First-principles data

When YGa6 (Pm-3m, No. 221) is calculated with DFT (LDA), the enthalpy of formation is 0.50 eV per atom. We ran LAK on ordered AgIn0.5Ga0.5Te2 (I-4, No. 82) and found that its calculated band gap Eg is 0.90 eV. When AgIn0.5Ga0.5Te2 (alloy, I-42d) is measured, the band gap is 1.16 eV (film, 295 K, optical absorption edge).